DFT results

We ran DFT (LDA) on O6SnSr2Ti (P4/mmm) and found that its formation energy from the elements is -3.06 eV atom⁻¹.
We ran WC on CuILi2S3Te (Cm) and found that its effective mass of electrons is 0.39 m₀.
When bunsenite (nickel oxide) is calculated with rVV10 (remark: not the ground state), the theoretical density is 6.487 g/cm^3, the mean nearest-neighbour distance is 2.122 Å, the cell parameter a is 4.245 Å and the mean distance d_avg of the 4 nearest atoms from the Ni site is 2.122 Å. As measured, it has a density of 6.72 g/cm³ (298 K) and a = 4.177 Å (rock salt, 299 K, X-ray diffraction).
We ran MACE-MPA-0 (machine-learned potential) on yttrium oxide (Y2O3) (P2_1/m) (+0.75% biaxial strain in the (010) plane) and found that its strain energy is 1.565 meV per atom and its average in-plane stress (tensile positive) is 2.346 GPa.
When Ba2LaTaO6 (R-3) is calculated with PET-OMAD-S (machine-learned potential) (remark: without LO-TO splitting), the ω_max(Γ) is 744 1/cm.
When Sn4Ge2SeTe5 (P3m1) (+1.5% biaxial strain in the (0001) plane) is calculated with DFT-PBE (remark: doubtful), the effective mass of electrons is 0.34 m₀.
When an isolated sheet of S2Se2SnZr is calculated with DFT-PBEsol, the cell parameter a is 3.676 Å, the b lattice parameter is 6.526 Å, the mean nearest-neighbour distance is 2.583 Å, the thickness excluding van der Waals radii is 3.201 Å, the min. Se–1NN distance is 2.678 Å and the largest Se–ligand distance in the first coordination shell is 2.730 Å.
When CGe3Si3Zr (R3m) is calculated with GFN1-xTB (tight binding) (remark: doubtful: it relaxed to a cell whose proportions differ from the given one's by over 8%), the electronic density of states near the Fermi level (within about 0.2 eV) is 0.486 states/eV per atom, the elastic modulus C11 is 85.88 GPa, the elastic modulus C12 is 72.48 GPa, the elastic modulus C13 is 62.91 GPa, the elastic modulus C33 is 195.2 GPa and the elastic modulus C44 is -27.21 GPa.
We ran PET-OMat-S (machine-learned potential) on EuSiN2 (P3m1) and found that its atomic volume is 14.2 Å³/atom.
We ran PET-OMat-S+D3(BJ) (machine-learned potential) on N3Sc2Y (P-3m1) (+1% uniaxial strain along [0001]) and found that its atomic volume is 12.3 Å³/atom.
When AgCu5Sn2 (Pm) is calculated with DFT-PBEsol (remark: doubtful), the electronic density of states near the Fermi level (within about 0.2 eV) is 0.277 states/eV per atom.
When alpha-Zr (P63/mmc) (+3.38% shear strain between [0001] and [1-100]) is calculated with DFT-r2SCAN, the electronic density of states near the Fermi level (within about 0.2 eV) is 0.852 states/eV per atom and the ⟨vF⟩ is 3.659 10⁵ m/s.
When Ge4PbSi2Sn (Fmm2) (-1.5% biaxial strain in the (001) plane) is calculated with GFN1-xTB (tight binding), the atomic volume is 26.2 Å³/atom.
We ran PET-OMat-S+D3(BJ) (machine-learned potential) on wurtzite indium antimonide (P6_3mc) and found that its Voigt–Reuss–Hill shear modulus is 16.72 GPa, its Young's modulus E in the Hill approximation is 43.68 GPa, its elastic modulus C11 is 61.56 GPa, its elastic modulus C12 is 31.84 GPa, its elastic modulus C13 is 17.85 GPa and its elastic modulus C33 is 80.39 GPa. Experiment gives InSb (F-43m) a shear modulus of 22.1 GPa (isotropic average of measured elastic constants). Experiment gives InSb (zincblende, F-43m) a Young's modulus of 61.9 GPa (isotropic polycrystal average).
We ran PET-OMat-S (machine-learned potential) on AsCsFe2Si (I4mm) (remark: doubtful: it relaxed to a cell whose proportions differ from the given one's by over 8%) and found that its atomic volume is 22.5 Å³/atom.
We ran DFT-PBE on rock-salt neodymium monosulfide (-1.2% uniaxial strain along [001]) and found that its electronic density of states near the Fermi level (within about 0.2 eV) is 1.782 states/eV per atom, its ⟨vF⟩ is 1.337 10⁵ m/s, its spin polarization around the Fermi energy is 84.01 %, its highest spin moment of any atom is 3.346 Bohr magnetons, its strain energy is 1.786 meV per atom and its stress along the uniaxial loading direction (positive for tension) is -2.109 GPa.
When Zn3Sb2 (Pn-3m) (at 1.5 GPa) is calculated with DFT-r2SCAN, the cell parameter a is 6.224 Å, the theoretical density is 6.055 g/cm^3, the mean nearest-neighbour distance is 2.695 Å and the mean distance d_avg of the 6 nearest atoms from the Sb site is 2.695 Å. When Zn3Sb2 (phase not stated) at ambient pressure is measured, the density is 6.327 g/cm³.
When K2PtI6 (Fm-3m) is calculated with DFT-PBE, the effective mass of electrons is 0.34 m₀.
We ran RPBE on cubic PbHfO3 (Pm-3m) and found that its effective mass of electrons is 0.27 m₀.
When defect chalcopyrite zinc indium telluride (-0.8% biaxial strain in the (001) plane) is calculated with DFT-PBE, the atomic volume is 34.9 Å³/atom.
We ran GW (G₀W₀@PBE) on SnSiO4 (F-43m) and found that its calculated minimum direct band gap is 5.693 eV.
When CsPbI2Br perovskite (P4/mmm) is calculated with DFT-PBEsol, the effective mass of electrons is 0.15 m₀.
When CSi3Ta2V3 (P6_3/mcm) is calculated with DFT-PBE, the formation energy from the elements is -0.45 eV atom⁻¹.
We ran GFN1-xTB (tight binding) on NbSSe3W (P3m1) (+2% biaxial strain in the (0001) plane) (remark: doubtful: it relaxed to a cell whose proportions differ from the given one's by over 8%) and found that its electronic density of states near the Fermi level (within about 0.2 eV) is 0.820 states/eV per atom, its strain energy is 7.411 meV per atom and its average in-plane stress (tensile positive) is 3.084 GPa.
When Co4TiW (F-43m) is calculated with DFT-PBEsol (remark: doubtful), the net magnetic moment μ is 0.21 μB per atom.
We ran SevenNet-0 (machine-learned potential) on AlB3N2As2 (P3m1) and found that its atomic volume is 11.1 Å³/atom.
When an isolated sheet of GeSSe is calculated with HSE03, the VBM depth below vacuum is 5.97 eV.
We ran DFT-PBE on defect chalcopyrite zinc aluminum selenide and found that its static relative permittivity is 9.2.
We ran DFT-PBE on GeO8Pb2Si (I-4) and found that its calculated band gap is 0.00 eV.
We ran DFT (LDA) on C2MgSc2 (P-6m2) (remark: doubtful; without LO-TO splitting) and found that its ω_max(Γ) is 617 1/cm.
When Mg2O6TiZr (P4/mmm) is calculated with r2SCAN+rVV10 (remark: without LO-TO splitting), the ω_max(Γ) is 917 1/cm.
We ran optB86b-vdW on Mg3O4Zn (P4/mmm) and found that its atomic volume is 9.6 Å³/atom.